Computed values

DFT-r2SCAN gives NbPt6Ga in Fm-3m a logarithmic average phonon frequency ω_log of 8.0 meV and an electron–phonon coupling constant times mean square phonon energy in r2SCAN of 33 meV². DFT-r2SCAN predicts that CsAlO2 in Fd-3m (no spin) has a volume per atom of 16.8 Å^3/atom. Measurements on CsAlO2 (Fd-3m) find a volume of 16.60 Å³/atom (diffraction). r2SCAN, from the Fermi surface gives Ta4Nb2C5 in C2/m an average plasma frequency of 3.82 eV. DFT-r2SCAN gives Ga2SnTe in I-42d a λ (r2SCAN, 0.1 holes/atom) of 0.58, a r2SCAN ωln for hole doping of 0.1 per atom of 9.4 meV, a r2SCAN-based critical temperature for superconductivity in anisotropic theory under p-type doping of 0.1 holes per atom of 1.9 K and a r2SCAN-calculated critical temperature for superconductivity at a hole doping level of 0.1 per atom of 1.9 K.